compound & space group & experiment & method & T$_c$ (aniso. Eliashberg) [K] \\
\hline
La2Au2Cd & P4/mbm & - & anisotropic Eliashberg theory in PBEsol & 0.8 \\
Ti$_3$Si & Pm$\bar{3}$n & - & anisotropic Eliashberg theory in PBEsol & 19.2 \\
La$_2$BiTe & R$\bar{3}$m & - & anisotropic Eliashberg theory in PBEsol & 0.0 \\
ScRh$_3$H$_2$ & R3m & - & anisotropic Eliashberg theory in PBEsol & 0.0 \\
LaRu$_2$P$_2$ & I4/mmm & superconducting temperature 4.1 K (by magnetisation measurements, on single crystals) & anisotropic Eliashberg theory in PBEsol & 4.2 \\
CaCuH$_3$ & Pm$\bar{3}$m & - & anisotropic Eliashberg theory in PBEsol & 0.0 \\
Ti$_2$MoGeC$_2$ & P6$_3$/mmc & - & anisotropic Eliashberg theory in PBEsol & 4.9 \\
LaTh$_2$ & P4/nmm & - & anisotropic Eliashberg theory in PBEsol & 2.5 \\